compound & symmetry & system & observed & functional & remark & result \\
\hline
Fe-Co-Pt-Ni compound FeCoPtNi & Pmmm, orthorhombic & - & - & EAM (force field) & - & atomic volume 11.7 Å^3/atom \\
cubic diamond (C) & - & - & volume 5.67 Å³/atom (323 K, diffraction) & DFT-LDA & - & atomic volume 5.6 Å^3/atom \\
GeSi11 & Cm, monoclinic & +3.6% biaxial strain in the (001) plane & - & HSE06@PBE & - & calculated direct gap Eg,dir 1.160 eV \\
sodium ytterbium sulfide NaYbS2 & R-3m, rhombohedral & - & optical gap 2.7 eV (roughly, at an unstated temperature, by optical absorption) & HSEsol & 4f levels left out & calculated energy band gap 3.14 eV \\
CuSbTe2 & R3m, rhombohedral & at 4 GPa & - & GGA-PBE & - & atomic volume 24.5 Å^3/atom \\
CuAsPCl & P3m1, trigonal & - & - & PBE+D3(BJ) & - & atomic volume 18.2 Å^3/atom \\
SnSi3C2Ge2 & Pm, monoclinic & - & - & GGA-PBE & - & atomic volume 16.3 Å^3/atom \\
TiO2-II & Pbcn, orthorhombic & - & - & GGA-PBE & - & maximum first-shell bond length around oxygen 2.125 Å \\
B2 IrAl & Pm-3m & - & - & GGA-PBEsol & doubtful & electronic density of states near the Fermi level (within about 0.2 eV) 0.268 states/eV per atom; avg. Fermi velocity vF 4.582 10⁵ m/s \\
Zn4S3Se & Pm, monoclinic & - & - & GGA-PBE & - & calculated direct gap Eg,dir 1.875 eV \\
fluorite-type LaH2 & Fm-3m, cubic & - & - & optB88-vdW & without LO-TO splitting & highest Γ-point phonon frequency 966 1/cm \\
lead germanide PbGe9 & Imm2, orthorhombic & - & - & DFT-LDA & - & E_f 0.08 eV/atom \\
LiV3Zn2O8 & C2/m & - & - & PBE+U & - & net magnetization 0.29 Bohr magnetons per atom \\
CaHg3 & Pm-3m & - & - & vdW-DF-C09 & - & electronic density of states near the Fermi level (within about 0.2 eV) 0.426 states/eV per atom; avg. Fermi velocity vF 8.882 10⁵ m/s \\
zirconium titanium nitride ZrTi6N7 & C2/m, monoclinic & - & - & GGA-PBEsol & - & min. Zr–1NN distance 2.201 Å; maximum first-shell bond length around zirconium 2.204 Å \\
Li6HgCl8 & Fm-3m & - & - & GGA-PBE & - & bulk modulus B 26 GPa \\
yttrium aluminum oxide YAlO3 & R32, rhombohedral & - & YAlO3 (P63/mmc): volume 12.34 Å³/atom (diffraction) & optB88-vdW & - & atomic volume 11.7 Å^3/atom \\
SiSn & P63/mmc, hexagonal & - & - & GGA-PBEsol & - & electronic density of states near the Fermi level (within about 0.2 eV) 0.520 states/eV per atom; avg. Fermi velocity vF 9.529 10⁵ m/s \\
ScGaN2 & P3m1 & on the lattice of AlGaN2 & - & GW (G₀W₀@PBE) & - & calculated direct gap Eg,dir 4.391 eV \\
HfZrS4 & - & sheet, +3% biaxial strain in its plane & - & PBE0@PBE & - & calculated energy band gap 3.28 eV \\
BAlAsSb & R3m, rhombohedral & - & - & GGA-PBE & - & harmonic mean of the directional hole effective masses 0.205 m_e \\
langasite-type Sr3Ga3Si2TaO14 & - & - & - & GGA-PBEsol & - & bulk modulus B 101 GPa \\
Re-Mn-Pt compound Re3Mn3Pt2 & Amm2, orthorhombic & - & - & GGA-PBEsol & - & cell parameter a 4.212 Å; cell parameter along the b axis 5.398 Å; c lattice constant 9.292 Å; ρ_calc 17.51 g/cc; avg. NN distance rNN 2.504 Å \\
GaBAsP & R3m, rhombohedral & - & - & DFT-LDA & without LO-TO splitting & highest Γ-point phonon frequency 726 1/cm \\